Calculated properties

- Rh$_{3}$In in Pm$\bar{3}$m: HISS mean atomic volume 14.8 A^3/atom
- MgCu4P2 in P42/mnm: HSE06 mean atomic volume 13.9 A^3/atom
- SnP in I4mm: PBEsol mean atomic volume 21.7 A^3/atom
- rock-salt PbSe in Fm$\bar{3}$m, -0.5% equibiaxial strain in (110): vdW-DF-cx mean atomic volume 29.2 A^3/atom; vs experimental value: unstrained PbSe (Fm-3m): volume = 28.67 Å³/atom (298 K, diffraction)
- KNa$_{2}$H$_{3}$F$_{6}$ in C2/m: PBEsol mean atomic volume 13.4 A^3/atom
- NiPt$_{5}$Fe$_{2}$ in I4/mmm, -3.6% equibiaxial strain in (001): HSE06 mean atomic volume 13.8 A^3/atom
- LaYPt$_{2}$ in Amm2, -0.8% equibiaxial strain in (001): r²SCAN+SOC mean atomic volume 23.5 A^3/atom
- VFe$_{3}$O$_{6}$ in R3: BEEF-vdW (remark: not the ground state) mean atomic volume 10.4 A^3/atom
- InAl3N4 in R3m: PBEsol mean atomic volume 11.7 A^3/atom
- In$_{8}$NP$_{7}$ in P$\bar{4}$m2: PBEsol mean atomic volume 23.9 A^3/atom
- Ca$_{3}$MgO$_{4}$ in Cmmm, -1.6% uniaxial deformation along [001]: rigid-ion Morse (force field) mean atomic volume 12.6 A^3/atom
- Sc$_{2}$SnSi$_{3}$O$_{11}$ in P1: r²SCAN+rVV10 mean atomic volume 14.2 A^3/atom
- RePt$_{5}$ in Cmmm: HSE06 mean atomic volume 15.0 A^3/atom
- CdI2-type GeI$_{2}$ in P$\bar{3}$m1, +0.75% equibiaxial strain in (0001): rVV10 mean atomic volume 36.8 A^3/atom; vs experimental value: unstrained GeI2 (P-6m2): volume = 32.94 Å³/atom (diffraction)
- Hg$_{2}$PI$_{2}$ in P$\bar{1}$: rVV10 mean atomic volume 33.2 A^3/atom
- CaIn$_{2}$TiO$_{6}$ in R3: MACE-MPA-0 (machine-learned potential) mean atomic volume 12.9 A^3/atom
- Rb5NaSOTe in P4mm: HISS mean atomic volume 41.8 A^3/atom
- wurtzite BeS, -1% equibiaxial strain in (0001): PET-MAD-S 1.6 (machine-learned potential) mean atomic volume 14.2 A^3/atom
- RbTl2TaO4 in Cm: r2SCAN mean atomic volume 22.1 A^3/atom
- MgRhPdZn in F$\bar{4}$3m: PBEsol mean atomic volume 14.0 A^3/atom
- MgZnS$_{2}$ in I$\bar{4}$2d, external pressure of 2 GPa: MACE-MPA-0 (machine-learned potential) mean atomic volume 21.0 A^3/atom
- Mo$_{4}$GaC$_{2}$As in P$\bar{6}$m2: PET-OMAD-S (machine-learned potential) mean atomic volume 13.1 A^3/atom
- ScIn$_{2}$AlN$_{4}$ in C2/m: PBEsol mean atomic volume 11.2 A^3/atom
- Hf3TiIn in Imm2, +2% uniaxial strain along [100]: MACE-MPA-0 (machine-learned potential) mean atomic volume 21.3 A^3/atom
- CsMgZn3Sb3 in Pmm2: r2SCAN mean atomic volume 28.9 A^3/atom
- ScGaAl$_{2}$N$_{4}$ in P3m1: WC mean atomic volume 11.7 A^3/atom
- CdSm$_{2}$Y in P4mm: PBEsol mean atomic volume 30.1 A^3/atom
- wurtzite GaN in P6$_{3}$mc, +2.4% uniaxial deformation along [11$\bar{2}$0]: HSE06 mean atomic volume 11.5 A^3/atom; vs experimental value: unstrained GaN (P63mc): volume = 11.52 Å³/atom (diffraction)
- Hg2SSe in P-4m2: rSCAN mean atomic volume 27.9 A^3/atom
- ScLu$_{2}$AlO$_{6}$ in C2/m: PBEsol mean atomic volume 11.0 A^3/atom
- HfGa$_{2}$ in Cmcm: LDA mean atomic volume 16.9 A^3/atom; vs experimental value: HfGa2 (I41/amd): volume = 17.36 Å³/atom (diffraction)
- HfFe$_{5}$ in F$\bar{4}$3m, external pressure of 2.5 GPa: PBEsol mean atomic volume 12.3 A^3/atom